At the Stillinger-Weber (force field) level, Zn2STe in P3m1 (at 1 GPa) shows a volume of 24 Å³ per atom.

At the LDA level, beta-plumbic oxide in P4₂/mnm, no. 136 shows a volume of 14 Å³ per atom. In experiments on PbO2 (P42/mnm), the volume is 13.88 Å³/atom (diffraction).

At the RPBE level, CuRhAl2 in P4/mmm shows a volume of 14 Å³ per atom.

According to r2SCAN, W in Im-3m has a volume of 16 Å³ per atom. Experimentally, W (Im-3m) has a volume of 15.85 Å³/atom (298 K, diffraction).

At the r2SCAN level, tetragonal TiSiN in I4̄m2, no. 119 shows a volume of 11 Å³ per atom.

According to PBEsol, tetragonal Ni₂CaP₂ in I4/mmm, no. 139 has a volume of 14 Å³ per atom.

At the PBE+D3 level, Mg3ZnSe4 in Cm shows a volume of 26 Å³ per atom.

According to PET-OMAD-S (machine-learned potential), tetragonal NbHf₂CN₂ in I4mm, no. 107 has a volume of 11 Å³ per atom.

At the PBEsol level, trigonal ordered Hg₀.₅Zn₀.₅Te in P3m1, no. 156 shows a volume of 31 Å³ per atom.

According to MS2, cubic zinc thioindate has a volume of 21 Å³ per atom. In experiments on ZnIn2S4 (Fd-3m), the volume is 21.21 Å³/atom (diffraction).

At the AM05 level, Ni3CdN in Pm-3m shows a volume of 11 Å³ per atom. Experimentally, it has a volume of 11.40 Å³/atom (diffraction).

At the PBE level, beta-mercury(II) sulfide in F4̄3m, no. 216 shows a volume of 27 Å³ per atom. When HgS (F-43m) is measured, the volume is 25.05 Å³/atom (diffraction).

At the r2SCAN level, hexagonal palladium monotelluride (-3.6% uniaxial strain along [0001]) shows a volume of 21 Å³ per atom. In experiments on unstrained PdTe (P63/mmc), the volume is 21.17 Å³/atom (diffraction).

At the r2SCAN level, cubic columbium (Nb) in Im3̄m, no. 229 (at 12 GPa) shows a volume of 17 Å³ per atom. Measurements on Nb (Im-3m) at ambient pressure find a volume of 17.98 Å³/atom (diffraction).

At the PBEsol level, tetragonal AlCo₂Nb in P4/mmm, no. 123 shows a volume of 12 Å³ per atom.

At the PET-OMat-S (machine-learned potential) level, trigonal WZrSi in P3m1, no. 156 shows a volume of 18 Å³ per atom.

According to PBEsol, fcc iridium has a volume of 14 Å³ per atom. In experiments on Ir (Fm-3m), the volume is 14.15 Å³/atom (diffraction).

According to PET-OMat-S (machine-learned potential), rhombohedral KO₃Br in R3m, no. 160 (+2.4% biaxial strain in the (0001) plane) (remark: doubtful: it relaxed to a cell whose proportions differ from the given one's by over 8%) has a volume of 19 Å³ per atom. As measured, unstrained KO3Br (R3m) has a volume of 16.95 Å³/atom (diffraction).

At the PET-MAD-S 1.6 (machine-learned potential) level, TaMo2 in I4/mmm shows a volume of 16 Å³ per atom.

According to PBE, orthorhombic ordered Mg₀.₅Zn₀.₅S₀.₅Se₀.₅ in Pmm2, no. 25 (+2.4% biaxial strain in the (010) plane) has a volume of 24 Å³ per atom.

At the PET-OMAD-S (machine-learned potential) level, Heusler AlAu₂Sc shows a volume of 17 Å³ per atom.

According to AM05, tetragonal zinc(II) fluoride (at 6 GPa) has a volume of 11 Å³ per atom. In the lab, ZnF2 (P42/mnm) at ambient pressure shows a volume of 11.56 Å³/atom (diffraction).

At the LDA level, C54 TiSi2 in Fddd shows a volume of 13 Å³ per atom. Experimentally, it has a volume of 14.14 Å³/atom (diffraction).

At the SevenNet-l3i5 (machine-learned potential) level, Mo2TaC2N in P-3m1 shows a volume of 11 Å³ per atom.

At the r2SCAN level, B2 TiRu in Pm-3m shows a volume of 14 Å³ per atom. Experiment gives it a volume of 14.47 Å³/atom (diffraction).

At the PBEsol level, orthorhombic GaInNAs in Pmm2, no. 25 shows a volume of 19 Å³ per atom.

At the revPBE level, fcc metallic silver (-1.5% biaxial strain in the (001) plane) (remark: doubtful: the k-mesh, or the interpolation on it, may be too coarse) shows a volume of 18 Å³ per atom. As measured, unstrained Ag (Fm-3m) has a volume of 16.87 Å³/atom (diffraction).

At the PET-OMAD-S (machine-learned potential) level, half-Heusler MgPdSb in F-43m shows a volume of 21 Å³ per atom.

According to rev-vdW-DF2, Ge2STe in R3m (+1.5% biaxial strain in the (0001) plane) has a volume of 24 Å³ per atom.

At the PET-OMat-S+D3(BJ) (machine-learned potential) level, tetragonal Al₂InP₂As in I4̄m2, no. 119 shows a volume of 23 Å³ per atom.

At the PBEsol level, hexagonal RuWHfC in P6̄m2, no. 187 shows a volume of 14 Å³ per atom.

At the r2SCAN level, wurtzite InN in P63mc (at 1.5 GPa) shows a volume of 15 Å³ per atom. Measurements on InN (P63mc) at ambient pressure find a volume of 15.39 Å³/atom (diffraction).